First-principles data

MnOsB4 (P-6m2) was studied in PBE, where its volume equals 8.4 Å³ per atom. trigonal BaGe2 (P-3m1) was studied in r²SCAN, where its volume equals 27.9 Å³ per atom. Experimentally, BaGe2 (I41/amd) has a volume of 27.93 Å³/atom (diffraction). trigonal TaAuHg2F6 (P-31m) was studied in r²SCAN+rVV10, where its volume equals 15.4 Å³ per atom. trigonal SnSe2O6 (P-3) was studied in r²SCAN, where its volume equals 15.3 Å³ per atom. Na2Hg2SnSb (P-6m2) was studied in r²SCAN, where its volume equals 25.6 Å³ per atom. tetragonal AgAcSb2 (I4/mmm) was studied in PBEsol, where its volume equals 27.4 Å³ per atom. Within r²SCAN, hexagonal PdMg2 (P-62m) is found to have a volume of 17.9 Å³ per atom. Within r²SCAN+rVV10, tetragonal HgCs2F4 (I4/mmm) is found to have a volume of 21.8 Å³ per atom. Within r²SCAN, orthorhombic EuCN2 (Pnma) is found to have a volume of 16.1 Å³ per atom. trigonal Cu2Tl3Se3 (P3m1) was studied in r²SCAN, where its volume equals 25.5 Å³ per atom. Within r²SCAN+rVV10, rhombohedral Ga2PtLi2 (R-3m) is found to have a volume of 13.9 Å³ per atom. Within r²SCAN, CaB6 (Pm-3m) is found to have a volume of 10.1 Å³ per atom. Experimentally, it has a volume of 10.17 Å³/atom (diffraction). Within PBEsol, cubic Ru2TaSc (Fm-3m) is found to have a volume of 15.5 Å³ per atom. tetragonal PdCeN (P4/nmm) was studied in r²SCAN, where its volume equals 18.3 Å³ per atom. Within r²SCAN, rhombohedral NbNaTeS (R3m) is found to have a volume of 21.4 Å³ per atom. Within r²SCAN, NaSi3BO8 (P-1) is found to have a volume of 11.3 Å³ per atom. As measured, it has a volume of 11.33 Å³/atom (diffraction). Within r²SCAN, orthorhombic TiBaOF4 (Pca2_1) is found to have a volume of 15.2 Å³ per atom. As measured, TiBaOF4 (Pbcm) has a volume of 14.02 Å³/atom (diffraction). Within r²SCAN+rVV10, trigonal Sn3GaBa2H (P3m1) is found to have a volume of 28.7 Å³ per atom. rhombohedral TaRbO3 (R3m) was studied in HSE06, where its volume equals 13.2 Å³ per atom. Measurements on TaRbO3 (C2/m) find a volume of 16.53 Å³/atom (diffraction). tetragonal PbHg2Pd9 (I4mm) was studied in r²SCAN, where its volume equals 16.4 Å³ per atom. Within r²SCAN+D4, orthorhombic TaIBr3 (Immm) is found to have a volume of 31.9 Å³ per atom. Within r²SCAN+rVV10, tetragonal GaNaSi2N4 (I-4) is found to have a volume of 10.5 Å³ per atom. Within r²SCAN, Cs2Te4O9 (R3m) is found to have a volume of 19.8 Å³ per atom. Within r²SCAN, orthorhombic Rh4As (Cmmm) is found to have a volume of 14.9 Å³ per atom.